At the r²SCAN level, orthorhombic Ru4Ta3Mg (Pmmm, no. 47) shows a ρ_calc of 13.07 g/cm3, an energy relative to competing phases of 36 meV/atom, a cohesive energy of 6.79 eV per atom and a DOS at E_F of 0.37 per eV per atom.
At the AFQMC on cohesion (against r²SCAN+rVV10) level, tetragonal In2SiTe (I-42d, no. 122) shows a ΔE_coh (AFQMC − DFT) of -0.08 eV per atom.
According to r²SCAN, orthorhombic AlFe2Sm (Pmma, no. 51) has a shear modulus of 50 GPa and an E of 126 GPa.
At the r²SCAN level, Zr2ZnC (Cmcm) shows a magnetic moment per atom of 0.00 μB/atom.
According to HSE06, triclinic VAgCl5 (P-1, no. 2) (remark: the magnetic order is undecided) has a magnetic moment per atom of 0.14 μB/atom.
According to r²SCAN, the (111) surface of Lu2Sn2O7 (Fd-3m) (remark: may be polar) has a surface energy of 1.56 J m-2.
At the r²SCAN+rVV10 level, trigonal InNa3Cl6 (P-31c, no. 163) shows a ρ_calc of 2.67 g/cm3, an energy relative to competing phases of -4 meV/atom and a cohesive energy of 3.26 eV per atom.
At the GW (G0W0 from r²SCAN) level, rhombohedral Cd4HgTe5 (R3m, no. 160) shows a calculated electronic band gap of 1.11 eV. Measurements on Cd4HgTe5 (alloy, F-43m) find a band gap of 1.05 eV (300 K, optical transmission).
According to r²SCAN, monoclinic FeDy2Si2 (C2/m, no. 12) (remark: 4f moments left out) has a magnetic moment per atom of 0.00 μB/atom.
According to HSEsol, TlTmTe2 (R-3m) (remark: 4f moments left out) has a magnetic moment per atom of 0.00 μB/atom.
At the r²SCAN+rVV10 level, monoclinic Ba2PdAs2O8 (C2/m, no. 12) shows an incompressibility of 61 GPa.
At the derived from the RPA on the spins' coupling (on r²SCAN+U's orbitals) level, Na2MoF6 (P-31m) (remark: too small to rank the orders) shows an E_FM − E_AFM for the lowest antiparallel configuration (RPA) of 0.0 meV per magnetic atom.
At the r²SCAN level, KTlSe3 (Cmc21) shows an incompressibility of 20 GPa.
At the r²SCAN level, orthorhombic Ni4La3Ge4 (Immm, no. 71) shows a ρ_calc of 7.35 g/cm3, an energy relative to competing phases of -3 meV/atom, a cohesive energy of 4.91 eV per atom and a DOS at E_F of 0.76 per eV per atom.
According to r²SCAN, FePd12Sn3 (P4/mmm) has a ρ_calc of 11.22 g/cm3, an energy relative to competing phases of 14 meV/atom, a cohesive energy of 4.38 eV per atom and a DOS at E_F of 0.42 per eV per atom.
According to r²SCAN, the trigonal Rh7Ni2(0001) surface (P-31m, no. 162) has a surface energy of 1.92 J m-2.
At the r²SCAN level, the (101) surface of HfPdAl (Amm2) shows a surface energy of 1.99 J m-2.
At the r²SCAN level, the (100) surface of Ca(SCN)2 (C2/c) shows an ionization energy of 6.69 eV.
According to r²SCAN, cubic Hf4BN3 (Pm-3m, no. 221) has a ρ_calc of 13.15 g/cm3, an energy relative to competing phases of 0 meV/atom, a cohesive energy of 7.42 eV per atom and a DOS at E_F of 0.26 per eV per atom.
According to r²SCAN, monoclinic Ir3Sr2O8 (C2/m, no. 12) has a calculated E_g (direct) of 0.33 eV.
At the r²SCAN+rVV10 level, white P (P-1) shows a heat of formation of 0.17 eV per atom. As measured, P (red) has a formation enthalpy of -17.5 kJ/mol (298.15 K).
At the r²SCAN level, tetragonal AlZn2AgO4 (I-42m, no. 121) shows a heat of formation of -1.82 eV per atom.
According to r²SCAN, Ba3Ca2Si2N6 (C2/c) has an incompressibility of 83 GPa.
At the r²SCAN level, tetragonal CuNbSi (P4/nmm, no. 129) shows a magnetic moment per atom of 0.00 μB/atom.